Calculated properties

Mn2Mg4SiO8 (I4/mmm) by r2SCAN+U => magnetic moment 0.00 μB per atom
UPS (P4/nmm) by r2SCAN meta-GGA => density 8.33 g/cm³, energy above competing phases -80 meV/atom, cohesive energy 5.41 eV/atom, states at Fermi level 0.46 per eV per atom
Ag2TeS3 (Cc) by HSE06 hybrid DFT => calculated least direct gap 2.46 eV
ST12 Ge by DFT (PBE) => volume 21.5 Å³ per atom; vs experiment: volume 20.45 Å³/atom (diffraction)
HgTl2O2 (P-3m1) by DFT (PBEsol) => calculated least direct gap 1.82 eV
MoSI (F-43m) by HSE06 hybrid DFT => calculated band gap 1.71 eV
InYBa2Se5 (Cmc2_1) by r2SCAN meta-GGA => calculated band gap 1.63 eV; vs experiment: band gap 2.31 eV (powder, diffuse reflectance)
V3Co3O8 (R-3m) by r2SCAN meta-GGA (remark: the magnetic order is undecided) => magnetic moment 0.14 μB per atom
K3Ni4O8 (R-3m) by r2SCAN+rVV10 => formation energy -1.30 eV per atom
MnF3 (Pm-3m) by r2SCAN+U => largest atomic moment 3.47 μB, magnetisation 0.83 T, size of the spin polarisation at Fermi level 100 %, lead of parallel spins over the best other order 137 meV per magnetic atom; vs experiment: MnF3 (monoclinic, C2/c): ordered moment 4 μB (for Mn, neutron diffraction)
Sb2O3 (C2/c) by r2SCAN meta-GGA => calculated band gap 2.63 eV; vs experiment: Sb2O3 (phase not stated): band gap 4.2 eV
HfNbGe (I4/mmm) by r2SCAN meta-GGA => bulk modulus 157 GPa
CaS2O6 (P2_1/c) by HSE06 hybrid DFT => calculated band gap 7.48 eV
MnBaO2 (Cmce) by r2SCAN+U => calculated least direct gap 1.61 eV
CaEu4N3 (R3m), U: 5, valence: 2 by r2SCAN+U, with Eu²⁺ and U = 5 eV => position of the highest filled 4f level by r2SCAN+U -0.7 eV, position of the lowest empty 4f level by r2SCAN+U 8.6 eV
TiScCsO4 (P2_1/m) by r2SCAN+rVV10 => shear modulus 32 GPa, Young's modulus 84 GPa
Hf3GeO8 (P2) by DFT (PBE) => formation energy -2.94 eV per atom
Ti2ZrS6 (P2_1/m) by r2SCAN+rVV10 => formation energy -1.59 eV per atom
Ru4Cu3O12 (P-1) by r2SCAN meta-GGA => volume 10.6 Å³ per atom
RbClO3 (R3m) by r2SCAN+rVV10 => formation energy -0.88 eV per atom; vs experiment: formation enthalpy -392.4 kJ/mol (298 K)
WMoO6 (Pca21) by r2SCAN+U => volume 13.5 Å³ per atom
AlLaH6 (R-3m) by r2SCAN meta-GGA => density 3.69 g/cm³, energy above competing phases -52 meV/atom, cohesive energy 3.12 eV/atom
Rb2MnCl5 (P4/mmm) by r2SCAN+U+rVV10 => magnetic moment 0.00 μB per atom
NaSi2BO6 (I-4) by r2SCAN meta-GGA => density 2.58 g/cm³, energy above competing phases 66 meV/atom, cohesive energy 6.11 eV/atom